First-principles data

At the HSEsol level, Cs4Cu2Mg2Ga2Se5S3 in C2 shows a calculated least direct gap of 2.30 eV, a density of 4.68 g/cm³ and an energy above competing phases of 63 meV/atom.

At the HSE06 level, CaFe2O4-type SrIn2O4 shows a volume of 13 Å³ per atom. Experimentally, SrIn2O4 (Pnma) has a volume of 13.10 Å³/atom (diffraction).

According to r2SCAN, Co7Ge2 in P-3m1 has a volume of 11 Å³ per atom.

According to PBE0, MgTiTeO6 in P312 has a calculated band gap of 5.0 eV.

At the r2SCAN level, Mg3AsN in Cmcm shows a density of 3.48 g/cm³, an energy above competing phases of 196 meV/atom, a cohesive energy of 3.26 eV/atom and a states at Fermi level of 0.18 per eV per atom.

At the HSE06+D3 level, a neutral Se vacancy in ordered W0.5Mo0.5Se2 in Pmma (Se-rich limit) shows a defect formation energy of 3.3 eV.

According to r2SCAN, ScTiN2 in R-3m has a shear modulus of 193 GPa and a Young's modulus of 462 GPa.

According to r2SCAN+rVV10, LiAgSiTe3 in Cc has a net moment of 0.0 μB per atom.